Q: What does HSE06 give for half-Heusler TmNiSb (remark: 4f levels left out)?
A: The calculated least direct gap is 1.52 eV and the calculated band gap with spin-orbit coupling is 0.39 eV.
Measurements on it find a band gap of 0.26 eV (polycrystal, 97% dense, Arrhenius fit of the intrinsic resistivity above 750 K).

Task: estimate the HSE06 result for Ag2HgSiTeSe3 (Cm, monoclinic).
Answer: calculated least direct gap 0.86 eV and calculated band gap with spin-orbit coupling 0.79 eV

Q: What does HSE06 give for germanium nitride (P31c, trigonal)?
A: The calculated least direct gap is 3.91 eV and the calculated band gap with spin-orbit coupling is 3.86 eV.

Q: What does r²SCAN give for K8Li31Al8O32 (P1, triclinic)?
A: The calculated least direct gap is 0.16 eV.